Computed values

GGA-PBEsol predicts that trigonal ZrTi2N3(10-10) (P-3m1, no. 164) (thickness t = 10.6 Å) has a WF of 4.03 eV.
optB88-vdW predicts that a two-dimensional (2D) nanosheet of Td-tungsten telluride (2-layer slab) (remark: doubtful: the result may have an error that comes from the set-up or the analysis) has a WF of 3.83 eV. In the lab, WTe2 (Pmn21) shows a work function of 4.9 eV ((001) face, laser ARPES).
GGA-PBEsol predicts that theta-tantalum mononitride(11-20) (thickness t = 8.8 Å) has a WF of 4.52 eV. Measurements on TaN (phase not stated) find a work function of 4.3 eV (film, approximate, gate metal).
DFT-LDA gives a sheet of GeSb2Se4 (R3m) (1 layer) (remark: doubtful) a WF of 5.09 eV.
rVV10 gives a slab model of the (10-10) surface of PtPb (with a thickness of about 11 Å) a WF of 4.22 eV.
GGA-PBEsol gives hexagonal tantalum digermanide(0001) (P6_222, no. 180) (thickness t = 13.5 Å) a WF of 4.43 eV.
GGA-PBEsol predicts that tetragonal ruthenium oxide(100) (P4_2/mnm, no. 136) (thickness t = 6.7 Å) has a WF of 5.62 eV. In experiments on RuO2 (P42/mnm), the work function is 4.9 eV.
GGA-PBE predicts that orthorhombic Ag2Cd(110) (Immm, no. 71) (thickness t = 9.8 Å) has a WF of 4.38 eV.
GGA-PBEsol predicts that monoclinic W2MoSiGe5(001) (C2, no. 5) (thickness t = 13.5 Å) has a WF of 4.43 eV.
GGA-PBEsol gives Cd replacing Sb (site 1 of 2) in a sheet of ScBiSb2Te6 (1-in-4 replacement) (remark: doubtful) a WF of 5.07 eV.
GGA-PBEsol gives trigonal Hf2Zr2CN3(11-20) (P-3m1, no. 164) (thickness t = 4.7 Å) a WF of 3.65 eV.
revPBE gives tetragonal TaTiC2(110) (P4/mmm, no. 123) (thickness t = 4.4 Å) a WF of 3.27 eV.